Calculated properties

r2SCAN+rVV10 run on C₂H₂N₄O₁₂ (P2₁/c) finished: mean atomic volume = 10.8 Å³/atom [experiment: volume = 11.43 Å³/atom (173 K, diffraction)]
r2SCAN+rVV10 run on ordered Ba₀.₅Sr₀.₅Sb (Cm) finished: interband absorption edge = 0.41 eV, absorptance averaged over the solar spectrum in the opaque limit = 67 %, T_lum (film thickness 10 nm) = 44 %, width of the hyperbolic frequency range = 0.00 eV, average interband contribution to Im(ε) in the 800–2500 nm range = 4.2
r2SCAN+rVV10 run on Y4GeTe2S (P2/m) finished: optical dielectric constant (real part, 633 nm) = 4.2, ε_2 at 633 nm = 8.6
DFT-r2SCAN run on SnReF₆ (Fm3̄m) finished: net magnetization = 0.00 Bohr magnetons per atom